Os2BC (space group P-6m2) by SevenNet-l3i5 (machine-learned potential) -> E_form 0.29 eV per atom
ZnN4H8Cl2 (space group C2/m, monoclinic) by PBEsol -> E_form -0.48 eV per atom
HfReSe3Te (space group P3m1, trigonal) by vdW-DF2 -> E_form -0.57 eV per atom
Sr2Pd3AgBi4 (space group P-4m2, tetragonal) by LDA+SOC (remark: doubtful: it includes the strain energy of another functional's geometry) -> E_form -0.49 eV per atom
CrB-type tantalum monoboride by r²SCAN -> E_form -0.87 eV per atom
Zr2S (space group P63/mmc, hexagonal) by LDA -> E_form -1.31 eV per atom
Ba2PtCu (space group P21/m, monoclinic) by PBEsol -> E_form -0.39 eV per atom
In4Al3P4Bi3 (space group R3m, rhombohedral) by PBEsol -> E_form -0.07 eV per atom
Sr2HfIrO6 (space group C2/m, monoclinic) by HSE06 -> E_form -2.56 eV per atom
Sc4GaC2Pb (space group P-6m2, hexagonal) by BEEF-vdW -> E_form -0.60 eV per atom
LaZnAl2Sn (space group I4mm, tetragonal) by PET-OMAD-S (machine-learned potential) -> E_form -0.35 eV per atom
NbMn2Ga (space group Fm-3m, cubic), spins ferromagnetic by HSE06 (remark: doubtful) -> E_form -0.12 eV per atom
VCu8 (space group I4/mmm, tetragonal) by LDA (remark: doubtful: it includes the strain energy of another functional's geometry) -> E_form 0.15 eV per atom
Au2Al (space group P63/mmc, hexagonal) by LDA (remark: doubtful: it includes the strain energy of another functional's geometry) -> E_form -0.32 eV per atom [measured: Au2Al (phase not stated): formation enthalpy = -25 kcal/mol, or -0.361 eV/atom (298 K)]
KCuGaF6 (space group C2, monoclinic) by r²SCAN -> E_form -2.61 eV per atom
B2 NiHf by LDA (remark: doubtful: it includes the strain energy of another functional's geometry) -> E_form -0.42 eV per atom [measured: NiHf (Cmcm): formation enthalpy = -96.7 kJ/mol, or -0.501 eV per atom (by direct synthesis calorimetry)]
Ta4CrFe3 (space group I4/mmm, tetragonal) by PBEsol -> E_form -0.16 eV per atom
MnFeCo2Si2 (space group Pmc21, orthorhombic) by MACE-MPA-0 (machine-learned potential) -> E_form -0.43 eV per atom
ZrTiSSe3 (space group Pm) by TM (remark: doubtful: it includes the strain energy of another functional's geometry) -> E_form -1.33 eV per atom
C10H8Br2I2Sb2Pt (space group P-1, triclinic) by rVV10 -> E_form 0.02 eV per atom
CoAsO4 (space group P2/m) by r2SCAN+rVV10 -> E_form -1.34 eV per atom
Ru2FeNiAl4 (space group P4mm, tetragonal) by PBEsol -> E_form -0.58 eV per atom
K3SiBr7 (space group P4/mbm, tetragonal) by LDA (remark: doubtful: it includes the strain energy of another functional's geometry) -> E_form -1.48 eV per atom
La6GeSb2 (space group Amm2, orthorhombic) by PBEsol -> E_form -0.82 eV per atom